DFT-PBEsol run on CdHgC4N4S4 (P1) (remark: doubtful: it relaxed to a cell whose proportions differ from the given one's by over 8%) finished: theoretical largest Eg near the Fermi energy = 2.644 eV, theoretical occupied-unoccupied gap = 2.644 eV [observed: CdHgC4N4S4 (I-4): band gap 3.27 eV]